Formula & Symmetry & Theory & Volume [Å³ per atom] & measured \\
\hline
AlZn$_5$Ti$_2$ & #55 & r2SCAN & 14.7 & - \\
CuNi$_3$Y$_3$ & #63 & r2SCAN & 18.4 & - \\
C$_{21}$H$_{21}$NO & #1 & r²SCAN+rVV10 & 8.8 & volume 9.64 Å³/atom (293 K, diffraction) \\
Pt$_2$Pd$_3$Sr$_8$ & #65 & r2SCAN & 31.1 & - \\